chalcopyrite ZnGeP$_{2}$; PBE; calculated band-gap energy: 1.14 eV [expt.: band gap = 2.2 eV (chalcopyrite, 298 K)]
calcite-type FeBO$_{3}$ (R$\bar{3}$c); revPBE+D3 (remark: D3 may have made this false; without LO-TO splitting); top zone-centre optical mode: 1174 1/cm
Ti2InC (P63/mmc); revTPSS; elastic stiffness c33: 270 GPa; elastic stiffness c44: 97.6 GPa; elastic stiffness c66: 117 GPa
zinc-blende CdTe (F-43m); r2SCAN; polycrystalline shear modulus G: 14.3 GPa; Young's modulus (isotropic average): 38.4 GPa; Poisson's ratio (polycrystalline average): 0.342; elastic stiffness c11: 51.8 GPa; elastic stiffness c12: 34.8 GPa; elastic stiffness c13: 34.8 GPa [expt.: shear modulus = 14.2 GPa, Young's modulus = 36.5 GPa (polycrystal, 298 K, hot-pressed), Poisson's ratio = 0.41 (zincblende), C11 = 52.5 GPa, C12 = 36.5 GPa (cubic, single crystal, 300 K, ultrasonic or resonance frequency)]
Cs2SO4 (Pnma); r2SCANh; cell parameter a: 8.263 angstrom; unit-cell parameter b: 6.251 angstrom; lattice parameter c: 10.948 angstrom [expt.: a = 8.239, b = 6.256, c = 10.937 Å (diffraction, on the paper's own axes)]
hexagonal La$_{2}$O$_{3}$; BLYP; mean atomic volume: 17.3 Å³ per atom [expt.: La2O3 (Ia-3): volume = 18.62 Å³/atom (diffraction)]
Nd$_{2}$Ti$_{2}$O$_{7}$ (P2$_{1}$); PBE+D3; optical permittivity ε$_{opt}$: 5.51
rock-salt SrS; HSE06; enthalpy of formation: -2.33 eV atom⁻¹ [expt.: formation enthalpy = -472.4 kJ/mol, or -2.448 eV/atom (298 K)]
rock-salt ThN; vdW-DF2; enthalpy of formation: -1.61 eV atom⁻¹ [expt.: formation enthalpy = -93.5 kcal/mol, or -2.03 eV/atom (single crystal, 298 K)]
trigonal Te; vdW-DF-cx; mean atomic volume: 32.3 Å³ per atom [expt.: volume = 33.77 Å³/atom (diffraction)]
WOCl$_{4}$ (I4); MS2 (remark: without LO-TO splitting); top zone-centre optical mode: 831 1/cm
CoS2 (Pa-3); PBEsol; cell parameter a: 5.398 angstrom [expt.: a = 5.536 Å (cubic)]
brunogeierite (Fe$_{2}$GeO$_{4}$); r2SCAN+U; enthalpy of formation: -1.72 eV atom⁻¹
monticellite (CaMgSiO$_{4}$) (Pnma); LAK; enthalpy of formation: -3.22 eV atom⁻¹ [expt.: formation enthalpy = -2262.7 kJ/mol (monticellite, 298.15 K)]
K$_{3}$NaSn$_{3}$Se$_{8}$ (P4/nbm); r2SCAN; enthalpy of formation: -0.92 eV atom⁻¹
β-UO$_{3}$; r2SCAN; atomization energy per atom: 6.66 eV atom⁻¹